Computed values

KAg2SnF8 [P2/m] was studied in r²SCAN shifted to the HSE06 gap, where its real part of the refractive index for E ∥ b at 589 nm equals 1.09, its n(589 nm) at 33° from the a axis equals 1.40 and its principal refractive index at 589 nm (axis inclined 39° to c) equals 1.61.
Within r²SCAN+U shifted to the HSE06 gap, CrF3 [R-3c] is found to have a n(E ⊥ c) at 589 nm of 1.61 and a refractive index along the c axis at 589 nm of 1.62. In experiments on it, the refractive index is 1.568 (at 589 nm, in the basal plane) and the refractive index is 1.582 (at 589 nm, along c).
rhombohedral Bi2Te3 was studied in r²SCAN+rVV10 shifted to the HSE06 gap, where its n(E ⊥ c) at 589 nm equals 6.85 and its refractive index along the c axis at 589 nm equals 7.41. When it is measured, the refractive index is 9.2 (single crystal, at 11000 nm, 118 K, infrared).
Within r²SCAN+rVV10 shifted to the HSE06 gap, RhSbS4 [C2/m] is found to have a n(589 nm) at 43° from the a axis of 3.75, a principal refractive index at 589 nm (axis inclined 32° to c) of 4.36 and a real part of the refractive index for E ∥ b at 589 nm of 4.43.
Within r²SCAN shifted to the HSE06 gap, LaBS3 [P21/m] is found to have a principal refractive index at 589 nm (axis inclined 43° to c) of 2.31, a n(589 nm) at 24° from the a axis of 2.67 and a real part of the refractive index for E ∥ b at 589 nm of 2.73.
Within r²SCAN shifted to the HSE06 gap, K3CeCd2O6 [C2/m] is found to have a principal refractive index at 589 nm (axis inclined 35° to c) of 1.08, a n(589 nm) at 29° from the a axis of 0.46 and an index of refraction at 48° to the b-axis for a wavelength of 589 nm of 1.91.
Within r²SCAN+rVV10 shifted to the HSE06 gap, SrSeO3 [P21/c] is found to have a n(589 nm) at 19° from the a axis of 1.82, a real part of the refractive index for E ∥ b at 589 nm of 1.89 and a principal refractive index at 589 nm (axis inclined 24° to c) of 1.93.
Within r²SCAN shifted to the HSE06 gap, CaPdVO5 [P-1] is found to have a principal refractive index at 589 nm (axis inclined 24° to c) of 1.83, a n(589 nm) at 48° from the a axis of 2.27 and an index of refraction at 12° to the b-axis for a wavelength of 589 nm of 2.53.